{"formula": "AgGaSSe", "sg": "Pm", "xc": "PBE+D3(BJ)", "remark": "doubtful", "unit-cell edge length a [angstrom]": 3.843, "avg. NN distance rNN [angstrom]": 2.538, "largest Ag–ligand distance in the first coordination shell [angstrom]": 2.721}
{"formula": "N₂OSi₂", "sg": "Cmc2₁, orthorhombic", "case": "-1.2% axial strain in the [010] direction", "xc": "PBE0@PBE", "calculated bandgap [eV]": 7.17}
{"formula": "F₆Li₂Mn", "sg": "P-31m, trigonal", "xc": "HSE03", "calculated bandgap [eV]": 4.53}
{"formula": "ZrTiO4", "sg": "Cmmm", "case": "+4.5% shear strain between [100] and [010]", "experiment": "unstrained ZrTiO4 (zirconium titanate, Zr/Ti disordered, Pbcn): highest zone-centre phonon = 790 cm⁻¹ (powder, Raman spectroscopy)", "xc": "rigid-ion Morse (force field)", "remark": "without LO-TO splitting", "ω_max(Γ) [cm-1]": 909}
{"formula": "ordered Sn₀.₅Ge₀.₅O", "sg": "I4mm, tetragonal", "xc": "rev-vdW-DF2", "heat of formation [eV atom⁻¹]": -1.33}
{"formula": "PdAu6AgIn2", "sg": "P3m1", "case": "at 4 GPa", "xc": "r²SCAN+SOC", "remark": "doubtful", "DOS within ~0.2 eV of EF [states/eV per atom]": 0.323}
{"formula": "AsBiInSb", "sg": "R3m, rhombohedral", "case": "in the unit cell of BiAlAsSb", "xc": "PBE", "DOS within ~0.2 eV of EF [states/eV per atom]": 0.594}
{"formula": "Sb₂SeTe₂", "case": "free-standing 2D crystal, strained -0.8% along both in-plane axes", "xc": "HSE06@PBE", "calculated bandgap [eV]": 1.18}
{"formula": "high quartz (O₂Si)", "case": "-3.6% axial strain in the [1-100] direction", "experiment": "unstrained O2Si (amorphous, fused silica): band gap = 8.9 eV", "xc": "HSE06@PBE", "calculated bandgap [eV]": 7.40}
{"formula": "AgO₈S₂Y", "sg": "Amm2, orthorhombic", "xc": "LDA", "theoretical density [g cm⁻³]": 4.491, "avg. NN distance rNN [angstrom]": 1.602, "unit-cell edge length a [angstrom]": 6.754, "lattice constant b [angstrom]": 6.843, "c-axis lattice parameter [angstrom]": 6.222, "average nearest-neighbor distance at the 2-coordinate Ag site [angstrom]": 2.242}
{"formula": "GaAl3N4", "sg": "P3m1", "case": "-1.5% biaxial strain in the (0001) plane, other dimensions held", "xc": "PBEsol", "energy difference ΔE with respect to the unstrained lattice [meV atom⁻¹]": 8.050, "average in-plane normal stress (+ tensile, − compressive) [GPa]": -8.111}
{"formula": "ordered ZrS₁.₅Se₀.₅", "case": "free-standing 2D crystal", "xc": "r²SCAN", "ionization energy [eV]": 6.48}